Calculations on zinc-blende CdSe [F-43m] (+0.75% uniaxial strain along [111]) with PET-OMAD-S (machine-learned potential) yield a volume of 28.2 Å³ per atom. When unstrained CdSe (P63mc) is measured, the volume is 28.05 Å³/atom (diffraction).

Calculations on RuPt4NiSi4 [Amm2] with DFT-r2SCAN yield a volume of 14.3 Å³ per atom.

Calculations on CuMnO2 [P-1] (-0.5% uniaxial strain along [100]) with PET-OMat-S (machine-learned potential) yield a volume of 12.1 Å³ per atom. In the lab, unstrained CuMnO2 (C2/m) shows a volume of 11.38 Å³/atom (diffraction).

With MACE-MPA-0 (machine-learned potential), we obtain for CoPt2Cu5 [I4/mmm] a volume of 12.9 Å³ per atom.